| crystal | space group | method | mean atomic volume [Å³ per atom] | experimental value |
|---|---|---|---|---|
| LaCu3 | P21/m | r²SCAN+rVV10 | 17 | - |
| Zr4Mn3Fe3Ni2 | Amm2 | r2SCAN meta-GGA | 15 | - |
| CsNb4O10 | C2/m | r2SCAN meta-GGA | 17 | - |
| Li2MgF4 | Fd-3m | r²SCAN+rVV10 | 10 | - |
| hP6-WB2 | - | r2SCAN meta-GGA | 10 | WB2 (P6/mmm): volume 8.03 Å³/atom (diffraction) |
| NaLi9Pt7As4 | P-6 | r²SCAN+rVV10 | 15 | - |
| Ba2PtSe | R-3m | r2SCAN meta-GGA | 35 | - |
| KAs3O5 | C2/m | r2SCAN meta-GGA | 20 | - |
| brannerite-type ZnV2O6 | C2/m | r2SCAN meta-GGA | 11 | ZnV2O6 (C2): volume 11.07 Å³/atom (diffraction) |
| IrPS | P213 | r²SCAN+rVV10 | 15 | - |
| BeWH4CO4 | P63mc | r²SCAN+rVV10 | 11 | - |
| TeO3 | P42/nmc | r2SCAN meta-GGA | 12 | TeO3 (R-3c): volume 11.27 Å³/atom (diffraction) |